PET-OMAD-S (machine-learned potential) predicts that VAu2 (C2/m) has a bulk modulus B of 173 GPa.
PET-MAD-S 1.6 (machine-learned potential) gives Zr₂Cu₂SnSiP₂ (P-4m2) a bulk modulus B of 126 GPa.
AFQMC predicts that cubic CaSiO3 perovskite (Pm-3m) has a bulk modulus B of 247 GPa. In the lab, it shows a bulk modulus of 236 GPa (cubic perovskite, 300 K, isothermal, compression).
DFT (PBEsol) predicts that CoNi3Se2S2 (P-42m) (2 + 2 superlattice) has a bulk modulus B of 53 GPa.
optB86b-vdW gives zinc oxide a bulk modulus B of 139 GPa. In the lab, ZnO (P63mc) shows a bulk modulus of 142.6 GPa (wurtzite, x-ray diffraction under pressure).
PET-MAD-S 1.6 (machine-learned potential) gives Hf₂GaC (R-3m) a bulk modulus B of 137 GPa.
PET-MAD-S 1.6 (machine-learned potential) gives TiNbW₂C₃ (P2/m) ((2,2) superlattice) a bulk modulus B of 265 GPa.
DFT (PBEsol) predicts that PdCuTe2Se2 (P2) (2 + 2 superlattice) has a bulk modulus B of 71 GPa.